Cu4As [I4/m], +1.2% uniaxial strain along [110] / r2SCAN+D3(BJ) / V/N 12 A^3/atom
ordered Ti2Mo0.5W0.5Al3 [C2/m] / r²SCAN / V/N 16 A^3/atom
SrZnAsF [P4/nmm] / GGA-PBEsol / V/N 19 A^3/atom
Ta6Cd3Ag intermetallic [Amm2] / optPBE-vdW / V/N 19 A^3/atom
In2SSe2 [Imm2] / GGA-PBEsol / V/N 28 A^3/atom
BaBi [P-6m2] / r2SCAN+D3(BJ) / V/N 45 A^3/atom
gallium nitride [R3m], under biaxial strain of -1.6% in the (0001) plane / GFN1-xTB (tight binding) / V/N 13 A^3/atom; vs observed: unstrained GaN (P63mc): volume 11.52 Å³/atom (diffraction)
RuGe2 (ruthenium germanide) [C2/m], +0.5% [100] uniaxial strain / BLYP / V/N 17 A^3/atom
Ga2BAlN3As [Pm] / MACE-MPA-0 (machine-learned potential) / V/N 12 A^3/atom
TiNbWAl [I-4m2] / HSE / V/N 16 A^3/atom
strontium indate [P21] / MACE-MPA-0 (machine-learned potential) / V/N 16 A^3/atom; vs observed: SrIn2O4 (Pnma): volume 13.10 Å³/atom (diffraction)
NaLiGeF6 [P312] / PET-MAD-S 1.6 (machine-learned potential) / V/N 12 A^3/atom